Relaxed structures from a DFT study of interstitial Ta in GeSe2 (I-42d)

They can include metastable forms and reference structures, such as a clean host or a free molecule. Learned potentials proposed many of the starting structures, and made any amorphous part.

A periodic cell (Ge16Se32Ta, net moment 1 μB), relaxed in r2SCAN+rVV10 with forces of up to 0.21 eV/Å left:
49
Lattice="-11.5864 0 0 0 -11.5864 0 -5.7932 -5.7932 9.6418" pbc="T T T"
Ge -11.397 -5.74 0.073
Se -7.393 -1.691 0.991
Se -10.143 -10.382 1.069
Se -1.213 -7.388 1.128
Se -4.459 -10.218 1.244
Se -7.28 -7.256 1.238
Se -4.451 -4.4 1.186
Se -1.096 -1.435 1.253
Se -9.871 -4.335 1.424
Ta -10.215 -1.646 1.549
Ge -5.792 -8.659 2.444
Ge -5.883 -2.954 2.406
Ge -11.449 -8.827 2.455
Ge -11.319 -3.315 3.215
Se -13.393 -4.535 3.28
Se -4.397 -13.084 3.548
Se -12.998 -10.199 3.614
Se -7.237 -10.173 3.563
Se -4.256 -7.226 3.556
Se -10.08 -7.368 3.697
Se -9.597 -12.345 3.779
Se -7.304 -4.226 3.775
Ge -2.972 -3.035 4.698
Ge -2.873 -8.717 4.779
Ge -8.627 -14.184 4.917
Ge -8.592 -8.771 4.916
Se -10.438 -4.125 5.362
Se -13.021 -13.213 5.869
Se -4.311 -10.222 5.924
Se -4.407 -4.378 6.046
Se -13.053 -7.31 6.089
Se -7.252 -7.275 6.102
Se -7.127 -12.968 6.307
Se -10.062 -10.039 6.283
Ge -9.024 -5.847 6.989
Ge -14.446 -11.713 7.072
Ge -14.496 -5.81 7.213
Ge -8.614 -11.527 7.435
Se -7.638 -15.822 8.074
Se -13.016 -10.259 8.266
Se -13.068 -15.935 8.403
Se -15.88 -13.047 8.388
Se -16.146 -7.117 8.434
Se -10.067 -13.052 8.536
Se -10.248 -7.315 8.55
Se -7.202 -10.101 8.697
Ge -6.199 -17.102 9.405
Ge -11.649 -11.653 9.612
Ge -11.697 -5.825 9.626

A periodic cell (Ge16Se32Ta, charge -1), relaxed in r2SCAN+rVV10 with forces of up to 0.19 eV/Å left:
49
Lattice="-11.5864 0 0 0 -11.5864 0 -5.7932 -5.7932 9.6418" pbc="T T T"
Ge -11.509 -11.746 0.513
Se -1.429 -2.216 0.927
Se -7.397 -7.396 0.956
Se -4.515 -9.979 1.089
Se -4.394 -4.345 1.219
Se -7.226 -1.409 1.221
Se -1.075 -6.996 1.315
Se -9.97 -4.603 1.303
Se -9.742 -9.774 1.455
Ta -10.252 -7.271 1.696
Ge -5.969 -8.671 2.435
Ge -5.754 -2.809 2.442
Ge -11.597 -3.21 2.481
Se -13.439 -10.314 3.146
Ge -11.338 -9.174 3.22
Se -4.414 -7.263 3.546
Se -10.203 -13.205 3.561
Se -4.218 -13.028 3.603
Se -7.148 -4.34 3.606
Se -7.165 -10.048 3.889
Se -9.451 -6.7 3.937
Se -12.989 -4.538 3.872
Ge -3.021 -8.863 4.66
Ge -8.688 -2.97 4.812
Ge -14.454 -2.955 4.86
Ge -8.462 -8.551 5.302
Se -10.644 -9.943 5.43
Se -13.129 -7.433 5.846
Se -7.424 -12.882 5.884
Se -13.039 -13.012 6.024
Se -4.414 -10.232 6.03
Se -4.369 -4.364 6.05
Se -6.936 -6.836 6.234
Se -10.031 -4.234 6.286
Ge -9.149 -11.507 6.796
Ge -14.562 -5.964 7.172
Ge -14.486 -11.609 7.252
Se -7.972 -9.637 7.503
Ge -8.495 -5.628 7.492
Se -13.068 -16.047 8.233
Se -10.268 -12.921 8.339
Se -13.118 -10.07 8.434
Se -16.033 -12.947 8.51
Se -15.909 -7.282 8.516
Se -10.076 -7.183 8.475
Se -7.183 -15.94 8.929
Ge -6.024 -11.056 9.323
Ge -11.691 -11.501 9.638
Ge -11.63 -5.779 9.571

A periodic cell (Ge16Se32Ta, charge -1), relaxed in r2SCAN+rVV10 with forces of up to 0.15 eV/Å left:
49
Lattice="-11.5864 0 0 0 -11.5864 0 -5.7932 -5.7932 9.6418" pbc="T T T"
Ge -5.687 -5.82 0.086
Ge -11.512 -11.513 0.466
Se -1.96 -1.921 0.894
Se -9.888 -9.686 1.037
Se -4.494 -10.459 1.131
Se -7.136 -7.467 1.075
Se -10.319 -4.23 1.132
Se -1.39 -7.175 1.281
Se -6.913 -1.643 1.395
Se -4.211 -4.536 1.538
Ta -4.457 -1.873 1.669
Ge -11.934 -2.952 2.34
Ge -5.765 -8.868 2.433
Ge -11.412 -8.592 2.397
Se -12.925 -10.17 3.424
Ge -5.622 -3.48 3.364
Se -10.324 -13.169 3.517
Se -4.29 -7.387 3.534
Se -7.659 -4.683 3.467
Se -7.233 -10.18 3.751
Se -10.135 -7.157 3.79
Se -3.838 -12.442 3.855
Se -13.107 -4.312 3.87
Ge -14.335 -8.753 4.726
Ge -8.928 -3.113 4.758
Ge -8.675 -8.663 4.894
Ge -14.341 -14.209 4.987
Se -7.346 -13.221 5.768
Se -4.511 -4.079 5.821
Se -13.076 -7.129 5.859
Se -10.127 -10.22 5.968
Se -4.204 -9.917 6.174
Se -12.873 -12.859 6.29
Se -7.268 -7.327 6.251
Se -10.218 -4.465 6.251
Ge -14.731 -5.813 7.044
Ge -8.683 -11.735 7.09
Ge -14.398 -11.421 7.368
Ge -8.636 -5.796 7.465
Se -13.375 -15.773 8.021
Se -7.21 -10.274 8.204
Se -15.845 -12.966 8.414
Se -10.045 -13.088 8.463
Se -16.012 -7.099 8.479
Se -7.194 -15.944 8.577
Se -10.337 -7.229 8.603
Se -12.979 -10.074 8.699
Ge -12.118 -5.702 9.475
Ge -5.809 -11.606 9.583

A periodic cell (Ge16Se32Ta, charge -2, net moment 1 μB), relaxed in r2SCAN+rVV10 with forces of up to 0.15 eV/Å left:
49
Lattice="-11.5864 0 0 0 -11.5864 0 -5.7932 -5.7932 9.6418" pbc="T T T"
Ge -11.644 -11.453 0.146
Se -10.291 -4.572 1.047
Se -7.265 -7.106 1.165
Se -4.322 -4.289 1.247
Se -1.481 -1.451 1.224
Se -1.533 -7.32 1.298
Se -7.131 -1.255 1.266
Se -4.393 -9.914 1.449
Se -10.217 -10.157 1.537
Ge -11.608 -3.062 2.25
Ge -5.827 -2.82 2.404
Ge -11.7 -8.595 2.551
Ge -5.938 -8.565 2.554
Se -9.927 -13.329 3.267
Se -13.054 -4.402 3.581
Se -7.077 -4.425 3.62
Se -4.303 -13.078 3.667
Se -7.431 -9.894 3.777
Se -4.491 -7.085 3.752
Se -10.394 -7.343 4.038
Se -13.004 -9.983 4.091
Ge -8.699 -3.117 4.778
Ge -14.48 -2.975 4.845
Ge -3.163 -8.584 4.955
Se -10.395 -11.138 5.522
Ge -8.45 -8.718 5.71
Se -7.255 -13.235 5.973
Se -13.028 -13.106 5.995
Ta -11.159 -8.846 5.98
Se -13.245 -7.054 6.008
Se -7.205 -6.722 5.989
Se -4.337 -4.408 6.096
Se -10.183 -4.302 6.129
Se -4.438 -10.157 6.159
Ge -8.747 -11.774 7.082
Ge -14.484 -11.67 7.223
Ge -14.497 -5.616 7.546
Se -7.458 -9.911 7.631
Ge -8.773 -5.768 7.569
Se -10.318 -7.994 8.035
Se -12.842 -10.096 8.155
Se -15.793 -13.13 8.485
Se -7.155 -15.754 8.568
Se -13.021 -15.813 8.669
Se -9.99 -13.062 8.655
Se -15.914 -7.124 8.673
Ge -6.072 -11.702 9.363
Ge -11.502 -11.529 9.624
Ge -11.277 -5.76 9.581

A periodic cell (Ge16Se32Ta, charge -3), relaxed in r2SCAN+rVV10 with forces of up to 0.11 eV/Å left:
49
Lattice="-11.5864 0 0 0 -11.5864 0 -5.7932 -5.7932 9.6418" pbc="T T T"
Se -1.729 -7.785 0.902
Se -10.251 -10.394 0.965
Se -4.535 -4.28 1.021
Se -7.193 -1.316 0.964
Ge -12.044 -5.633 1.172
Se -9.632 -3.752 1.314
Se -4.277 -10.087 1.418
Se -7.301 -7.19 1.391
Se -1.507 -1.465 1.548
Ge -11.815 -8.999 2.224
Ge -5.833 -2.74 2.311
Ge -5.802 -8.659 2.595
Ge -11.608 -2.8 3.092
Se -13.448 -4.806 3.347
Se -10.38 -7.468 3.387
Se -4.251 -13.098 3.532
Se -7.41 -10.243 3.522
Se -9.645 -12.606 3.646
Se -4.295 -7.165 3.724
Se -7.09 -4.143 3.72
Se -13.067 -10.216 3.836
Ge -8.885 -8.803 4.701
Ge -2.977 -3.248 4.692
Ge -8.505 -14.177 4.884
Ge -14.419 -8.582 4.975
Se -12.682 -13.433 5.238
Se -7.417 -7.217 5.643
Se -10.025 -4.153 5.917
Se -4.332 -10.268 5.999
Se -10.115 -10.073 6.278
Se -13.143 -7.167 6.298
Se -7.13 -13.019 6.444
Se -4.314 -4.05 6.43
Ge -14.528 -12.28 6.891
Ge -8.712 -5.787 7.037
Ge -8.622 -11.497 7.504
Ge -14.519 -5.632 7.793
Se -4.863 -7.671 8.027
Se -13.328 -10.377 8.106
Se -7.139 -16.207 8.338
Se -12.621 -15.613 8.31
Se -10.334 -12.975 8.413
Se -10.123 -7.12 8.371
Ta -15.965 -10.125 8.75
Se -16.18 -12.615 8.79
Se -7.17 -10.026 8.837
Ge -11.444 -17.139 9.61
Ge -11.825 -11.575 9.637
Ge -5.934 -6.243 9.628

A periodic cell (Ge16Se32Ta, charge -3), relaxed in r2SCAN+rVV10 with forces of up to 0.17 eV/Å left:
49
Lattice="-11.5864 0 0 0 -11.5864 0 -5.7932 -5.7932 9.6418" pbc="T T T"
Ge -0.047 -0.101 0.024
Se -4.497 -4.284 1.01
Se -10.149 -10.175 1.115
Se -7.239 -7.326 1.098
Se -1.175 -7.132 1.113
Se -4.533 -10.394 1.246
Se -10.085 -4.188 1.239
Se -7.375 -1.351 1.243
Se -1.456 -1.439 1.359
Ge -5.835 -8.813 2.329
Ge -11.47 -8.645 2.336
Ge -5.886 -2.785 2.35
Ge -11.727 -3.045 2.523
Se -13.182 -9.95 3.334
Se -9.963 -7.125 3.327
Se -4.46 -7.194 3.44
Se -7.309 -10.147 3.615
Se -13.263 -4.363 3.626
Se -7.273 -4.308 3.613
Se -10.266 -13.2 3.739
Se -4.468 -13.101 3.696
Ge -8.638 -8.542 4.715
Ge -2.938 -8.522 4.673
Ge -8.732 -2.973 4.939
Ge -14.483 -14.337 5.185
Se -10.4 -9.888 5.488
Se -4.284 -10.097 5.809
Se -4.555 -4.499 5.807
Se -7.132 -7.201 5.908
Se -13.13 -7.119 5.96
Se -7.503 -12.919 6.105
Se -10.174 -4.542 6.074
Se -12.333 -12.041 6.423
Ge -8.779 -6.126 7.213
Ge -14.69 -5.703 7.161
Ge -14.313 -11.154 7.27
Ge -8.932 -11.749 7.735
Ta -11.058 -10.044 7.902
Se -15.712 -12.862 8.203
Se -13.396 -15.8 8.411
Se -7.126 -10.252 8.416
Se -15.988 -7.284 8.424
Se -7.447 -16.19 8.493
Se -9.856 -7.9 8.564
Se -13.405 -9.579 8.762
Se -9.595 -13.631 9.069
Ge -11.732 -5.855 9.3
Ge -11.376 -12.16 9.358
Ge -17.117 -11.51 9.558

A periodic cell (Ge16Se32Ta, charge -3, net moment 2 μB), relaxed in r2SCAN+rVV10 with forces of up to 0.12 eV/Å left:
49
Lattice="-11.5864 0 0 0 -11.5864 0 -5.7932 -5.7932 9.6418" pbc="T T T"
Se -7.253 -7.37 1.046
Se -4.47 -4.167 0.968
Se -10.102 -10.17 1.103
Se -1.185 -7.137 1.126
Se -4.598 -10.499 1.172
Se -10.1 -4.181 1.223
Se -1.46 -1.436 1.268
Se -7.565 -1.392 1.56
Ge -5.864 -8.855 2.277
Ge -11.442 -8.646 2.321
Ge -5.864 -2.813 2.409
Ge -11.744 -3.017 2.487
Se -13.118 -10.007 3.321
Se -4.422 -7.265 3.329
Se -9.959 -7.1 3.311
Se -13.286 -4.328 3.591
Se -7.284 -4.312 3.648
Se -10.325 -13.172 3.745
Se -7.299 -10.112 3.668
Se -4.509 -13.095 3.801
Ge -2.924 -8.58 4.614
Ge -8.641 -8.485 4.736
Ge -8.752 -14.529 4.913
Ge -14.462 -14.332 5.204
Se -10.343 -9.85 5.548
Se -4.268 -10.123 5.787
Se -4.524 -4.527 5.77
Se -13.126 -7.172 5.894
Se -7.104 -7.182 5.934
Se -10.159 -4.515 6.041
Se -7.516 -12.892 6.073
Se -12.311 -12.073 6.55
Ge -14.675 -5.77 7.094
Ge -8.686 -5.977 7.208
Ge -14.309 -11.118 7.318
Ge -8.957 -11.793 7.734
Ta -11.015 -10.056 7.992
Se -15.722 -12.85 8.224
Se -13.249 -15.923 8.306
Se -7.154 -10.26 8.38
Se -15.953 -7.299 8.419
Se -7.309 -16.071 8.466
Se -9.992 -7.532 8.503
Se -13.351 -9.568 8.818
Se -9.599 -13.713 9.038
Ge -11.392 -12.252 9.263
Ge -17.15 -11.497 9.556
Ge -11.983 -6.037 9.55
Ge -5.8 -5.874 9.641

A periodic cell (Ge16Se32Ta, charge -4, net moment 1 μB), relaxed in r2SCAN+rVV10:
49
Lattice="-11.5864 0 0 0 -11.5864 0 -5.7932 -5.7932 9.6418" pbc="T T T"
Ge -5.662 -11.575 0.032
Ge -5.996 -5.727 0.076
Ge -11.617 -5.887 0.271
Se -1.425 -1.693 0.646
Se -10.052 -10.187 0.861
Se -7.181 -1.366 1.224
Se -4.339 -10.065 1.349
Se -1.369 -7.585 1.348
Se -7.365 -7.26 1.28
Se -4.518 -4.359 1.269
Se -10.256 -4.371 1.469
Ge -11.514 -9.185 2.434
Ge -5.82 -8.585 2.543
Ge -11.945 -2.937 2.468
Ge -5.838 -2.848 2.507
Se -1.929 -4.661 3.013
Se -9.652 -12.517 3.273
Se -12.914 -11.049 3.385
Se -7.273 -10.252 3.487
Se -4.362 -13.058 3.679
Se -10.223 -7.623 3.746
Se -7.338 -4.235 3.729
Se -4.595 -7.06 3.811
Ge -2.708 -8.564 4.433
Ge -14.093 -2.876 4.471
Ta -11.868 -12.902 4.585
Ge -8.732 -14.13 4.699
Ge -8.688 -8.996 4.918
Se -10.716 -3.405 5.608
Se -4.248 -9.987 5.875
Se -12.958 -7.091 5.91
Se -4.007 -4.034 6.033
Se -7.225 -13.094 6.243
Se -10.195 -10.416 6.195
Se -7.322 -7.722 6.288
Ge -8.859 -5.827 6.766
Se -12.979 -12.886 6.859
Ge -14.325 -5.678 7.145
Ge -14.587 -11.242 7.349
Ge -8.689 -11.736 7.479
Se -7.174 -16.103 8.072
Se -15.801 -7.207 8.205
Se -12.895 -15.896 8.517
Se -15.918 -12.863 8.503
Se -10.07 -7.199 8.479
Se -7.303 -10.252 8.681
Se -13.166 -9.882 8.688
Se -10.117 -13.037 8.851
Ge -5.783 -5.872 9.373

A periodic cell (Ge16Se32Ta, charge -4, net moment 1 μB), relaxed in r2SCAN+rVV10 with forces of up to 0.13 eV/Å left:
49
Lattice="-11.5864 0 0 0 -11.5864 0 -5.7932 -5.7932 9.6418" pbc="T T T"
Se -3.558 -10.477 0.056
Ge -11.438 -5.796 0.058
Ge -5.928 -5.73 0.139
Ge -11.315 -11.431 1.045
Se -4.401 -4.177 1.143
Se -9.556 -9.584 1.194
Se -7.164 -1.292 1.151
Se -1.222 -7.223 1.322
Se -2.203 -1.51 1.306
Se -7.307 -7.101 1.419
Se -10.039 -4.593 1.468
Ge -5.681 -8.92 2.068
Ge -11.779 -2.873 2.076
Ge -5.848 -2.806 2.425
Ge -11.198 -8.556 2.492
Se -10.249 -12.92 3.329
Se -4.34 -7.314 3.429
Se -12.843 -10.067 3.452
Se -13.155 -4.28 3.579
Se -7.358 -4.242 3.571
Se -7.111 -10.151 3.698
Se -4.565 -12.965 3.815
Se -9.982 -7.236 4.034
Ge -14.344 -8.548 4.641
Ge -8.851 -14.291 4.663
Ge -3 -14.492 4.84
Ge -8.487 -8.823 5.016
Se -10.552 -3.993 5.689
Se -4.208 -10.063 5.825
Se -13.061 -13.021 5.971
Se -13.089 -7.117 5.957
Se -10.05 -10.333 6.07
Se -4.358 -4.306 6.113
Se -7.341 -13.243 6.215
Se -6.94 -7.549 6.262
Ge -14.449 -11.491 7.125
Ge -9.128 -5.089 7.191
Ge -8.698 -11.712 7.41
Ge -14.657 -5.898 7.559
Se -10.186 -7.357 7.846
Se -15.938 -12.949 8.244
Se -12.803 -15.92 8.32
Se -13.028 -10.091 8.395
Se -7.206 -10.209 8.515
Se -10.258 -13.02 8.645
Ta -7.616 -6.623 8.58
Se -6.556 -15.96 8.816
Se -16.818 -7.517 8.982
Ge -11.413 -5.904 9.368

A periodic cell (Ge16Se32Ta, charge -4, net moment 3 μB), relaxed in r2SCAN+rVV10 with forces of up to 0.11 eV/Å left:
49
Lattice="-11.5864 0 0 0 -11.5864 0 -5.7932 -5.7932 9.6418" pbc="T T T"
Ge -11.63 -5.856 0.335
Se -1.509 -1.581 0.744
Se -10.092 -10.167 0.859
Se -4.534 -4.444 1.147
Se -7.331 -7.279 1.226
Se -7.124 -1.36 1.212
Se -4.314 -10.115 1.276
Se -1.384 -7.585 1.397
Se -10.322 -4.304 1.544
Ge -5.853 -8.653 2.417
Ge -5.767 -2.921 2.409
Ge -11.466 -9.101 2.451
Ge -12.012 -2.875 2.533
Se -1.975 -4.607 3.1
Se -9.685 -12.498 3.212
Se -12.915 -10.766 3.515
Se -7.236 -10.301 3.486
Se -4.352 -13.063 3.615
Se -4.433 -7.194 3.619
Se -7.345 -4.225 3.648
Se -10.156 -7.622 3.784
Ge -14.105 -2.796 4.538
Ge -8.671 -14.079 4.638
Ta -11.831 -12.85 4.644
Ge -2.882 -8.706 4.703
Ge -8.638 -9.047 4.935
Se -10.672 -14.901 5.602
Se -4.396 -10.166 5.915
Se -13.025 -7.204 5.934
Se -7.112 -13.009 6.105
Se -4.035 -3.99 6.089
Se -10.141 -10.484 6.22
Se -7.259 -7.716 6.245
Ge -8.844 -5.847 6.708
Se -12.917 -12.757 6.957
Ge -14.381 -5.683 7.142
Ge -8.608 -11.836 7.496
Ge -14.612 -11.182 7.521
Se -7.247 -16.07 8.064
Se -15.849 -7.183 8.257
Se -12.858 -15.941 8.426
Se -10.085 -7.273 8.364
Se -15.945 -12.868 8.577
Se -7.273 -10.27 8.684
Se -9.828 -13.238 8.86
Se -13.46 -9.72 8.896
Ge -11.804 -11.573 9.385
Ge -5.863 -5.832 9.375
Ge -11.416 -5.833 9.593

A periodic cell (Ge16Se32Ta, charge -5), relaxed in r2SCAN+rVV10 with forces of up to 0.14 eV/Å left:
49
Lattice="-11.5864 0 0 0 -11.5864 0 -5.7932 -5.7932 9.6418" pbc="T T T"
Ge -0.445 -11.679 0.278
Se -9.544 -4.858 0.583
Ge -5.66 -11.368 0.685
Se -4.031 -4.397 0.926
Se -10.387 -10.103 1.008
Se -3.915 -9.521 0.989
Se -1.387 -7.084 1.146
Se -7.221 -2.201 1.097
Se -6.951 -6.972 1.177
Se -2.013 -1.08 1.785
Ta -9.438 -2.742 1.945
Ge -12.053 -2.788 2.348
Ge -11.57 -8.592 2.36
Ge -5.407 -8.405 2.351
Ge -5.826 -3.71 2.585
Se -6.975 -10.006 3.29
Se -9.863 -7.212 3.25
Se -13.178 -4.41 3.629
Se -8.445 -4.219 3.642
Se -4.521 -13.484 3.727
Se -10.373 -12.737 3.686
Se -12.969 -9.857 3.722
Se -4.33 -7.072 3.951
Ge -8.428 -8.586 4.58
Ge -3.054 -3.193 5.04
Ge -14.222 -8.394 5.201
Ge -9.081 -14.148 5.345
Se -7.066 -12.641 5.643
Se -4.229 -10.227 5.836
Se -9.92 -9.856 5.91
Se -12.388 -6.775 5.873
Se -13.072 -13.233 5.952
Se -7.303 -7.041 5.959
Se -10.69 -4.785 6.077
Se -4.124 -4.698 6.457
Ge -8.445 -11.367 7.037
Ge -14.449 -11.693 7.074
Ge -9.057 -5.942 7.3
Ge -14.026 -6.217 7.691
Se -9.923 -12.974 8.036
Se -12.734 -10.265 7.981
Se -15.963 -13.214 8.127
Se -7.352 -16.115 8.287
Se -7.031 -10.009 8.381
Se -12.935 -15.943 8.841
Se -10.169 -7.221 8.861
Se -16.316 -7.538 9.252
Ge -5.662 -11.671 9.41
Ge -11.279 -11.554 9.4

A periodic cell (Ge16Se32Ta, charge -5), relaxed in r2SCAN+rVV10 with forces of up to 0.19 eV/Å left:
49
Lattice="-11.5864 0 0 0 -11.5864 0 -5.7932 -5.7932 9.6418" pbc="T T T"
Ge -0.011 -11.452 0.017
Ge -11.602 -5.645 0.065
Se -4.474 -10.024 0.842
Se -7.179 -7.215 1.026
Se -7.471 -1.633 0.996
Se -4.48 -4.385 1.153
Se -1.431 -1.381 1.153
Se -10.296 -10.022 1.27
Se -1.362 -7.056 1.353
Se -10.203 -4.189 1.363
Ge -5.798 -8.679 2.262
Ge -6.075 -3.023 2.334
Ge -11.616 -2.715 2.545
Se -4.456 -12.942 2.73
Ge -11.687 -8.58 2.863
Se -9.688 -7.145 3.182
Se -4.28 -7.288 3.411
Se -7.169 -10.145 3.545
Se -13.225 -4.048 3.639
Se -10.214 -12.948 3.822
Se -7.336 -4.254 3.799
Se -13.798 -10.719 3.912
Ge -8.658 -8.568 4.699
Ge -3.131 -8.803 4.867
Ta -4.321 -11.95 5.024
Ge -14.387 -14.168 5.215
Ge -8.776 -14.323 5.344
Se -13.097 -7.31 5.821
Se -10.332 -4.648 5.874
Se -10.15 -9.826 5.959
Se -4.273 -4.397 6.006
Se -7.237 -7.219 6.064
Se -6.019 -13.038 6.163
Se -4.726 -9.705 6.294
Se -12.666 -13.596 6.721
Ge -8.378 -11.456 6.79
Ge -14.555 -5.946 7.15
Ge -14.358 -11.973 7.176
Ge -8.82 -5.84 7.184
Se -12.98 -10.262 8.206
Se -9.784 -12.88 8.251
Se -7.373 -15.934 8.385
Se -16.099 -7.238 8.412
Se -13.177 -16.191 8.484
Se -7.222 -10.001 8.507
Se -10.151 -7.366 8.471
Se -15.691 -12.913 9.002
Ge -11.456 -11.647 9.39
Ge -11.676 -5.987 9.64

A periodic cell (Ge16Se32Ta, charge -5, net moment 2 μB), relaxed in r2SCAN+rVV10 with forces of up to 0.11 eV/Å left:
49
Lattice="-11.5864 0 0 0 -11.5864 0 -5.7932 -5.7932 9.6418" pbc="T T T"
Ge -11.564 -5.771 0.259
Ge -5.811 -0.259 0.306
Se -4.131 -9.815 0.761
Se -7.671 -1.89 0.82
Se -7.076 -7.27 0.922
Se -4.553 -4.383 1.092
Se -10.228 -10.064 1.215
Se -1.462 -1.313 1.159
Se -10.211 -4.212 1.434
Se -1.349 -7.212 1.491
Ge -5.518 -8.604 2.137
Ge -6.248 -3.035 2.24
Ge -11.689 -2.714 2.537
Se -4.635 -12.88 2.646
Ge -11.576 -8.773 2.903
Se -9.589 -7.285 3.214
Se -6.874 -10.154 3.41
Se -4.366 -7.109 3.544
Se -13.389 -3.998 3.545
Se -10.264 -12.987 3.821
Se -7.251 -4.265 3.906
Se -13.983 -10.628 4.015
Ge -8.334 -8.62 4.635
Ta -4.503 -11.805 4.954
Ge -3.239 -8.652 4.985
Ge -14.591 -14.1 5.113
Ge -8.867 -14.414 5.313
Se -9.732 -10.11 5.823
Se -10.384 -4.731 5.803
Se -13.115 -7.266 5.922
Se -7.145 -7.198 6.099
Se -4.307 -4.364 6.053
Se -6.425 -12.816 6.173
Se -4.806 -9.655 6.403
Se -12.821 -13.591 6.591
Ge -14.5 -11.973 7.1
Ge -8.192 -11.41 7.137
Ge -8.871 -5.897 7.163
Ge -14.459 -5.78 7.258
Se -9.772 -12.929 8.078
Se -13.031 -10.288 8.06
Se -7.343 -15.937 8.251
Se -16.043 -7.153 8.41
Se -10.124 -7.385 8.477
Se -12.999 -16.149 8.59
Se -7.224 -10.011 8.783
Se -15.765 -12.986 8.94
Ge -11.487 -11.617 9.277
Ge -5.826 -17.218 9.612

A periodic cell (Ge16Se32Ta, charge +1), relaxed in r2SCAN+rVV10 with forces of up to 0.12 eV/Å left:
49
Lattice="-11.5864 0 0 0 -11.5864 0 -5.7932 -5.7932 9.6418" pbc="T T T"
Ge -5.992 -0.01 0.012
Ge -11.445 -11.47 0.561
Se -1.657 -2.386 0.983
Se -4.566 -9.969 1.066
Se -9.876 -9.804 1.164
Se -7.293 -7.28 1.188
Se -1.357 -7.205 1.218
Se -9.975 -4.571 1.177
Se -4.376 -4.385 1.17
Se -7.374 -1.486 1.181
Ta -2.47 -11.679 1.295
Ge -5.765 -2.828 2.328
Ge -11.453 -8.61 2.447
Ge -11.505 -3.218 2.386
Ge -5.889 -8.588 2.554
Se -4.078 -12.873 3.347
Se -12.973 -10.353 3.379
Se -10.225 -13.127 3.486
Se -7.193 -4.3 3.541
Se -4.213 -7.268 3.551
Se -12.993 -4.529 3.742
Se -7.233 -10.087 3.774
Se -10.186 -7.167 3.833
Ge -2.891 -8.841 4.737
Ge -14.374 -2.904 4.731
Ge -8.741 -2.946 4.726
Ge -8.68 -8.615 4.945
Se -7.301 -13.134 5.943
Se -12.976 -13.007 5.942
Se -4.376 -4.309 5.894
Se -4.355 -10.194 5.978
Se -10.174 -4.348 5.985
Se -10.105 -10.088 6.135
Se -13.152 -7.362 6.058
Se -7.186 -7.198 6.111
Ge -8.672 -11.652 7.196
Ge -14.465 -11.64 7.173
Ge -14.664 -5.855 7.193
Ge -8.626 -5.658 7.251
Se -13.037 -16.028 8.215
Se -6.997 -10.308 8.184
Se -15.836 -13.171 8.331
Se -13.029 -10.207 8.396
Se -10.089 -13.061 8.461
Se -16.097 -7.116 8.618
Se -7.412 -15.969 8.937
Se -9.836 -7.032 8.907
Ge -17.25 -11.722 9.556
Ge -11.605 -11.634 9.63

A periodic cell (Ge16Se32Ta, charge -1), relaxed in r2SCAN+rVV10 with forces of up to 0.14 eV/Å left:
49
Lattice="-11.5864 0 0 0 -11.5864 0 -5.7932 -5.7932 9.6418" pbc="T T T"
Ge -5.73 -5.749 0.002
Ge -11.668 -11.51 0.178
Se -10.218 -4.547 1.134
Se -1.502 -7.29 1.218
Se -7.292 -7.124 1.17
Se -4.326 -4.271 1.208
Se -7.145 -1.249 1.23
Se -1.478 -1.501 1.271
Se -4.39 -9.938 1.416
Se -10.234 -10.145 1.482
Ge -11.584 -3.062 2.316
Ge -5.814 -2.799 2.377
Ge -11.714 -8.591 2.539
Ge -5.957 -8.601 2.52
Se -9.947 -13.284 3.341
Se -4.302 -13.051 3.641
Se -13.046 -4.399 3.637
Se -7.086 -4.388 3.579
Se -4.498 -7.113 3.688
Se -7.421 -9.939 3.778
Se -12.999 -9.985 4.113
Se -10.35 -7.457 4.107
Ge -8.659 -3.08 4.788
Ge -14.495 -2.948 4.844
Ge -3.19 -8.604 4.918
Se -10.34 -11.056 5.564
Ge -8.377 -8.771 5.722
Se -7.124 -6.747 5.917
Se -7.231 -13.219 6.019
Se -13.019 -13.089 5.989
Se -13.3 -7.065 6.011
Se -4.46 -10.163 6.132
Ta -11.251 -8.831 6.061
Se -4.372 -4.378 6.081
Se -10.159 -4.326 6.097
Ge -8.741 -11.786 7.141
Ge -14.476 -11.637 7.181
Ge -8.722 -5.807 7.398
Ge -14.55 -5.608 7.525
Se -7.415 -9.95 7.719
Se -10.235 -7.866 8.024
Se -12.853 -10.084 8.181
Se -15.794 -13.072 8.467
Se -13.008 -15.821 8.587
Se -7.36 -15.871 8.699
Se -10.038 -13.083 8.65
Se -15.948 -7.131 8.655
Ge -5.982 -11.618 9.421
Ge -11.317 -5.766 9.554

A periodic cell (Ge16Se32Ta, charge -3), relaxed in r2SCAN+rVV10 with forces of up to 0.11 eV/Å left:
49
Lattice="-11.5864 0 0 0 -11.5864 0 -5.7932 -5.7932 9.6418" pbc="T T T"
Ge -11.611 -11.399 0.133
Se -10.37 -4.603 0.969
Se -7.238 -7.116 1.15
Se -1.485 -1.414 1.17
Se -7.15 -1.276 1.245
Se -4.316 -4.321 1.294
Se -4.399 -9.95 1.376
Se -1.588 -7.379 1.369
Se -10.21 -10.172 1.617
Ge -11.641 -3.067 2.193
Ge -5.829 -2.802 2.388
Ge -5.89 -8.583 2.527
Ge -11.681 -8.587 2.595
Se -9.97 -13.369 3.264
Se -13.074 -4.383 3.552
Se -7.085 -4.421 3.59
Se -4.315 -13.043 3.653
Se -7.417 -9.882 3.744
Se -4.434 -7.12 3.739
Se -10.403 -7.258 4.026
Se -12.96 -9.969 4.145
Ge -8.724 -3.153 4.772
Ge -2.9 -2.945 4.828
Ge -3.125 -8.581 5.02
Se -10.373 -11.162 5.508
Ge -8.402 -8.699 5.703
Se -7.276 -13.248 5.941
Ta -11.051 -8.837 5.938
Se -13.077 -13.083 6.036
Se -7.149 -6.718 5.978
Se -4.332 -4.427 6.023
Se -13.197 -7.045 6.054
Se -4.416 -10.138 6.224
Se -10.153 -4.343 6.167
Ge -8.729 -11.767 7.082
Ge -14.522 -11.698 7.375
Ge -14.518 -5.586 7.541
Se -7.431 -9.901 7.619
Ge -8.676 -5.781 7.654
Se -10.348 -8.078 8.063
Se -12.824 -10.069 8.169
Se -6.975 -15.661 8.467
Se -15.953 -13.222 8.483
Se -13.189 -15.72 8.746
Se -9.954 -13.059 8.668
Se -15.903 -7.115 8.688
Ge -6.202 -11.786 9.364
Ge -11.373 -5.711 9.471
Ge -11.486 -11.515 9.607
